Computed values

According to PET-OMAD-S (machine-learned potential), Ga3AlB2N6 (Cm) has a volume per atom of 9.3 Å^3/atom.
As measured, unstrained TiO2 (P42/mnm) has a volume of 10.41 Å³/atom (diffraction). At the GFN1-xTB (tight binding) level, TiO2 (Fd-3m, cubic) (+2.25% isotropic strain within the (001) plane) shows a volume per atom of 21.4 Å^3/atom.
At the optB88-vdW level, KYF2I2 (R3m) shows a volume per atom of 27.7 Å^3/atom.
At the PBE+D3 level, RbNaPb2Cl6 (P4/mmm) (at 6 GPa) shows a volume per atom of 30.1 Å^3/atom.
According to PBE, Al6CuPt2 (I4/mmm, tetragonal) (+0.75% isotropic strain within the (001) plane) has a volume per atom of 17.2 Å^3/atom.
When PdS (P42/m) is measured, the volume is 17.07 Å³/atom (diffraction). According to r2SCAN, PdS (P42/mmc, tetragonal) has a volume per atom of 18.9 Å^3/atom.
At the PBEsol level, WHfEuKO6 (F-43m, cubic) shows a volume per atom of 12.9 Å^3/atom.
According to PBE, FeSb3 (Im-3, cubic) ([111] axis strained uniaxially by -0.8%) has a volume per atom of 24.1 Å^3/atom.
According to r2SCAN, Al3SbAs2 (P3m1, trigonal) has a volume per atom of 25.0 Å^3/atom.
Experimentally, Cs2S (Pnma) has a volume of 39.93 Å³/atom (diffraction). At the SevenNet-l3i5 (machine-learned potential) level, Cs2S (P63/mmc, hexagonal) shows a volume per atom of 39.8 Å^3/atom.
At the PET-OMat-S (machine-learned potential) level, YbGeP2 (P3m1, trigonal) shows a volume per atom of 25.3 Å^3/atom.
At the SevenNet-0 (machine-learned potential) level, ordered Cd0.5Hg0.25Zn0.25Te (P3m1, trigonal) shows a volume per atom of 34.7 Å^3/atom.
At the PBE level, Pt2Ni4Si3 (Amm2, orthorhombic) ([010] axis strained uniaxially by +0.5%) shows a volume per atom of 12.8 Å^3/atom.
In experiments on GeO2 (P42/mnm), the volume is 9.26 Å³/atom (diffraction). According to MACE-MPA-0 (machine-learned potential), GeO2 (Pa-3) has a volume per atom of 9.0 Å^3/atom.
According to revPBE, ordered Zr0.25Hf0.75Si0.5Ge0.5 (Pm, monoclinic) has a volume per atom of 18.3 Å^3/atom.
As measured, Pd (Fm-3m) has a volume of 14.71 Å³/atom (diffraction). According to LDA, hcp Pd (P63/mmc, hexagonal) has a volume per atom of 14.2 Å^3/atom.